DFT results

Measurements on CsAgCl2 (Cmcm) find a band gap of 4.17 eV (powder, UV-vis absorption).
Task: estimate the DD-r2SCANH with spin-orbit coupling result for CsAgCl2 (P4/nmm).
Answer: calculated band gap Eg 5.4 eV